InAlCuO₄ (#160) by PBE -> magnetization M 0.14 μB/atom
TiPd (#221), at the lattice parameters of HfPd by PBEsol (remark: doubtful) -> magnetization M 0.25 μB/atom
CrF₂ (chromium difluoride) (#14) by PBEsol+U -> magnetization M 1.33 μB/atom
NaCrTeS₄ (#10), -4.5% axial strain in the [010] direction by PBEsol -> magnetization M 0.43 μB/atom
FeZn₅Te₆ (#156) by PBEsol -> magnetization M 0.31 μB/atom
MnFeCo₆ (#123) by LDA -> magnetization M 0.58 μB/atom
Ti5VSn3 (P63/mcm) by PBE -> magnetization M 0.00 μB/atom
antiperovskite MnFe₃N, [110] axis strained by -3%, remaining dimensions unchanged by revPBE -> magnetization M 1.69 μB/atom
half-Heusler ErNiSb (F-43m), -1.5% biaxial strain in the (001) plane by PBEsol -> magnetization M 0.95 μB/atom
CoIr (#166) by PBEsol (remark: not the ground state; doubtful) -> magnetization M 0.70 μB/atom
PtPdCo₄ (#166) by RPBE -> magnetization M 1.37 μB/atom
Cs4PbNi3F12 (R-3m) by r2SCAN -> magnetization M 0.30 μB/atom
Hf₃V₂Se₆Te₄ (#156) by vdW-DF -> magnetization M 0.15 μB/atom
MgMn2O4 (I41/a) by r²SCAN0 (remark: not the ground state) -> magnetization M 1.14 μB/atom [lab value: MgMn2O4 (phase not stated): saturation moment per atom = 0.029 μB (4.2 K, approximate)]
Ge₂V₂Te₅ (#164) by r2SCAN -> magnetization M 0.46 μB/atom
fct iron platinum by PBE -> magnetization M 1.60 μB/atom [lab value: net moment = 1.7 μB/atom]